{"formula": "trigonal LaSnSbO6", "sg": "#162", "xc": "PBEsol", "electron band mass [m0]": 0.55}
{"formula": "trigonal In6N3PAs2", "sg": "#156", "case": "P3m1-ordered, unlike-pair fraction 0%", "xc": "r2SCAN", "average volume per atom [A^3/atom]": 21.0}
{"formula": "SrBa2Te3", "sg": "P-3m1", "xc": "MS2", "remark": "doubtful: it includes the strain energy of another functional's geometry", "E_form [eV per atom]": -1.88}
{"formula": "tetragonal Pt2Ni9Ge", "sg": "#139", "case": "I4/mmm-ordered, unlike-pair fraction 67%", "xc": "BEEF-vdW", "calculated band-gap energy [eV]": 0.00}
{"formula": "tetragonal Pb2HfNbSe6", "sg": "#123", "xc": "revTPSS", "reflectance (589 nm) [%]": 46.64, "refractive index at a wavelength of 589 nm": 2.981, "extinction coefficient at 589 nm": 2.549, "refractive index at a wavelength of 193 nm": 1.359, "extinction coefficient at 193 nm": 1.474}
{"formula": "orthorhombic TiTe3Se", "sg": "#40", "case": "using the HfTe3Se cell parameters", "xc": "PBEsol+DMFT", "maximum PM-phase persistent d-shell moment [Bohr magnetons]": 0.122, "largest unscreened (instantaneous) d-shell local moment [Bohr magnetons]": 1.565, "mass enhancement m*/m": 1.117}
{"formula": "orthorhombic Co3Zn2B2", "sg": "#65", "xc": "HISS", "remark": "doubtful: the cell isn't fully relaxed", "total magnetic moment per atom [μB per atom]": 0.55}
{"formula": "orthorhombic BaSrNi2Zn2Ge4", "sg": "#21", "case": "P = 8 GPa", "xc": "HSE06", "average volume per atom [A^3/atom]": 17.8}
{"formula": "cubic VMn3", "sg": "#221", "xc": "r²SCAN+SOC", "electronic DOS in a window of about ±0.2 eV centered on the Fermi energy [states/eV per atom]": 1.398}
{"formula": "SrAg2GeS3Se", "sg": "P21", "xc": "r2SCAN", "electron band mass [m0]": 0.25}
{"formula": "trigonal Y2Ag4In3", "sg": "#164", "xc": "AM05", "remark": "doubtful: it includes the strain energy of another functional's geometry", "E_form [eV per atom]": -0.32}
{"formula": "cubic Mn2CoZn", "sg": "#216", "xc": "r²SCAN+rVV10", "remark": "not the ground state", "largest atomic spin magnetic moment [Bohr magnetons]": 3.659}
{"formula": "monoclinic WP2", "case": "+2.25% shear deformation between [010] and [100]", "xc": "r2SCAN", "electronic DOS in a window of about ±0.2 eV centered on the Fermi energy [states/eV per atom]": 0.270, "ΔE vs. the undeformed cell [meV atom⁻¹]": 2.829, "shear stress [GPa]": 2.742}
{"formula": "orthorhombic SO2", "sg": "#41", "case": "uniaxial ε_[010] = +2%, ε⊥ = 0", "xc": "evGW0@r²SCAN", "calculated minimum direct band gap [eV]": 8.250}
{"formula": "tetragonal CaAgTe2", "sg": "#123", "xc": "vdW-DF-cx", "electronic DOS in a window of about ±0.2 eV centered on the Fermi energy [states/eV per atom]": 0.507, "⟨vF⟩ [10⁵ m/s]": 5.118}
{"formula": "monoclinic TaMo3Se6Te2", "sg": "#8", "case": "under uniaxial strain of +1% in the [100] direction", "xc": "HSE06+D3(BJ)", "electronic DOS in a window of about ±0.4 eV centered on the Fermi energy [states/eV per atom]": 0.304}
{"formula": "tetragonal Pb4CdS4Te", "sg": "#87", "xc": "LDA", "remark": "doubtful: it includes the strain energy of another functional's geometry", "E_form [eV per atom]": -0.57}
{"formula": "tetragonal WFe2AuN", "sg": "#123", "xc": "PBEsol", "remark": "not the ground state; doubtful", "magnetocrystalline anisotropy energy E_MCA (positive favors an easy axis) [meV atom⁻¹]": 0.391, "magnetocrystalline anisotropy energy density (positive for an easy axis) [MJ/m³]": 5.120}
{"formula": "tetragonal Sn2Cd3SeTe4", "sg": "#107", "xc": "SevenNet-0 (machine-learned potential)", "wavenumber of the lowest-lying optical phonon at the Brillouin zone centre (negative if imaginary) [1/cm]": -53.69}
{"formula": "hexagonal InAl11O17", "sg": "#194", "case": "under biaxial strain of +1% in the (10-10) plane", "xc": "HSE06", "calculated band-gap energy [eV]": 4.77}
{"formula": "orthorhombic Ta3VCo2", "sg": "#42", "xc": "optPBE-vdW", "electronic DOS in a window of about ±0.2 eV centered on the Fermi energy [states/eV per atom]": 0.956}
{"formula": "LaAlTa2O8", "sg": "I-4", "xc": "PBEsol", "E_form [eV per atom]": -3.01}
{"formula": "Cu2CdSiS2Se2", "sg": "C2", "case": "+0.75% shear strain between [100] and [010]", "xc": "HSE06", "calculated band-gap energy [eV]": 1.88}
{"formula": "trigonal Nb4Al3Mo2", "sg": "#164", "xc": "r²SCAN+SOC", "E_form [eV per atom]": -0.15}
{"formula": "TaCo4Au", "sg": "F-43m", "case": "no spin", "xc": "r2SCAN", "electronic DOS in a window of about ±0.2 eV centered on the Fermi energy [states/eV per atom]": 1.778, "ΔE vs. the FM-initialized calculation [meV per Co atom]": 266.0}
{"formula": "cubic MgZnSc4Se8", "sg": "#216", "xc": "r2SCAN", "lattice constant a [Å]": 11.09, "volumetric mass density [g/cc]": 4.385, "average nearest-neighbor distance ⟨dNN⟩ [Å]": 2.566, "minimum first-shell distance around Se [Å]": 2.489, "distance from Se to its farthest first-shell neighbor [Å]": 2.725}
{"formula": "cubic InS", "sg": "#225", "case": "P = 1.5 GPa", "xc": "SCAN", "average volume per atom [A^3/atom]": 21.7, "observed": "InS (Pnnm) at ambient pressure: volume = 23.29 Å³/atom (diffraction)"}
{"formula": "tetragonal MnPtPd2", "sg": "#123", "xc": "LDA", "elastic stiffness c13 [GPa]": 191.8, "elastic stiffness c33 [GPa]": 306.6, "elastic stiffness c44 [GPa]": 117.5, "largest atomic spin magnetic moment [Bohr magnetons]": 3.624, "magnetocrystalline anisotropy energy E_MCA (positive favors an easy axis) [meV atom⁻¹]": -0.036, "magnetocrystalline anisotropy energy density (positive for an easy axis) [MJ/m³]": -0.410}
{"formula": "rhombohedral Hg2STe", "sg": "#160", "xc": "PBEsol", "average volume per atom [A^3/atom]": 29.9}
{"formula": "Hf2Si", "sg": "P-62m", "xc": "HSE06", "bulk modulus B0 [GPa]": 146}
{"formula": "Cr4RhPt", "sg": "F-43m", "xc": "SCAN", "calculated band-gap energy [eV]": 0.00}
{"formula": "Ag7Ga2", "sg": "P-3m1", "case": "+2% uniaxial strain along [0001]", "xc": "HSE06", "electronic DOS in a window of about ±0.2 eV centered on the Fermi energy [states/eV per atom]": 0.224}